[DFT-r2SCAN] Sc1 W6 Zr2 (space group P-3m1): calculated density = 13.29 g/cm³, decomposition energy (negative if stable) = 29 meV/atom, cohesion energy = 7.08 eV atom⁻¹, Fermi-level density of states = 0.69 per eV per atom
[DFT-PBE] (0001)-oriented Au3 Ba1 Cs2 Sn2 surface (space group R-3m), different surface termination: surface energy per unit area = 0.40 J/m^2
[DFT-HSE06] BiAlO3 (space group R-3): calculated minimum direct band gap = 4.54 eV
[DFT-PBE] rock-salt lanthanum monotelluride (space group Fm-3m): V/N = 34.1 A^3/atom; vs experiment: volume = 32.91 Å³/atom (diffraction)
[our DFT code (PBEsol)] Si: the Si(001) surface with 1 Al and 2 O added, structure a6e452: relative energy (starting structure = 0) = 0.01 eV
[a learned potential, harmonic, on a structure that the potential relaxed and DFT didn't] Cu2 Li2 Lu2 P3 (space group P-3m1): lowest zone-center optical phonon frequency (MLIP, imaginary shown as negative) = 66 cm⁻¹, MLIP highest zone-center phonon frequency without the non-analytical correction = 424 cm⁻¹, lowest vibrational wavenumber among modes that double the unit cell (machine-learned force field, negative when imaginary) = 37 cm⁻¹, imaginary soft-mode frequency from an ML potential (most negative value, 0 if none) = 0 cm⁻¹, maximum phonon frequency (machine-learning potential) = 447 cm⁻¹, average vibrational frequency calculated with a machine-learned force field = 236 cm⁻¹
[DFT-r2SCAN] Bi1 Co2 Pb1 Zr2 (space group P-4m2): magnetic moment = 0.00 μ_B/atom
[DFT-HSE06] Cs2MgF4 (space group I4/mmm): calculated minimum direct band gap = 8.59 eV
[the study of a defect (r²SCAN+rVV10, against HSE06's band edges)] LiLuTe2 (space group I41/amd), interstitial H: ΔE_f of the defect at midgap under optimal growth conditions for its formation = 1.86 eV, defect formation energy of the +1 hydrogen interstitial at the valence band edge with respect to gaseous H2 = 1.12 eV
[our DFT code (r²SCAN, Freysoldt)] threefold vacancy beside Mg in HfO2 at Δμ(O) = −2 eV: U_eff = 0.739 eV, binding energy E_bind = 1.77 eV
[learned potential, on a structure that it relaxed and DFT didn't] (120)-oriented Ni4 P1 Si1 surface (space group Pmn21): MLIP adsorption energy E_ads of H at the MLIP-relaxed geometry = -0.46 eV
[DFT-r2SCAN] Cu11 Sb2 V3 (space group P4mm): largest atomic magnetic moment = 1.28 μB, net magnetization = 0.00 T, spin polarization ratio at the Fermi energy (absolute value) = 0.0 %, FM stabilisation energy against the most favourable competing order = -25 meV per magnetic atom
[r²SCAN+rVV10] scandium oxide bromide (ScOBr) (space group P4/nmm), (001) facet: ionisation energy I at the semilocal level = 7.55 eV, electron affinity E_ea calculated with a semilocal XC functional = 4.91 eV
[PET-MAD corrected by r²SCAN, by classical dynamics] cubic sodium metaantimonate (space group Fd-3m), element: Na, temperature: 600, vacancies: 2 (remark: an upper limit): log₁₀ D_tr of Na (or upper bound) at 600 K for a vacancy fraction of 2% on its sublattice (classical MD, DFT-corrected potential) = -8.10 cm²/s, logarithm of the sodium ion conductivity (or its upper limit) at 600 K with 2% vacancies on the sodium sublattice = -3.45 log₁₀ of S/cm
[DFT-r2SCAN] Ru: the Ru(0001) surface with 1 C, 1 Ru and 3 H added, structure 17a3e7: relative energy (starting structure = 0) = -0.74 eV
[VASP (PBEsol)] aluminum-doped GeO2 with a dopant concentration of 10^18 cm⁻³, annealed at 700 °C after growth at 700 °C, an anion share of 1 and a hydrogen partial pressure of 10^0 bar (remark: hydrogen from H2 or its compound with the anion, whichever gives it the lower chemical potential): acceptor ionization energy E_A = 0.112 eV
[DFT-r2SCAN] Ba1 O1 Se1 Zn1 (space group P63mc): calculated density = 5.37 g/cm³, decomposition energy (negative if stable) = 38 meV/atom, cohesion energy = 4.19 eV atom⁻¹
[DFT-r2SCAN] Co2 Ga1 Zn1 (space group I4/mmm): calculated density = 8.94 g/cm³, cohesion energy = 3.51 eV atom⁻¹, Fermi-level density of states = 0.542 per eV per atom
[DFT-r2SCAN] P2 Ru6 Si1 (space group P-62m): largest atomic magnetic moment = 0.42 μB, net magnetization = 0.16 T, spin polarization ratio at the Fermi energy (absolute value) = 3 %, FM stabilisation energy against the most favourable competing order = 8.6 meV per magnetic atom
[r²SCAN+rVV10] I1 Ni2 Th2 (space group P-6m2): V/N = 25.1 A^3/atom
[optB86b-vdW] 3R-niobium disulphide: magnetic moment = 0.00 μ_B/atom
[DFT-PBEsol] ⅓ H + ⅓ OH + ⅓ SH on Si(111) at −2% strain (remark: counted from the hydrogen-terminated face): surface stress change Δτ = 0.244 N/m
[our DFT code (LDA)] Ti on 2-plane MgS on GaP(110): Φ_Bn = 1.78 eV, log10 of the gap-state density at midgap = 13.05 per eV and cm², work of separation per unit area = 1.53 J/m^2, FLP factor S = 0.26
[DFT-r2SCAN] Al7 Cu3 Ni1 (space group R3m): calculated density = 4.41 g/cm³, decomposition energy (negative if stable) = 25 meV/atom, cohesion energy = 4.07 eV atom⁻¹, Fermi-level density of states = 0.27 per eV per atom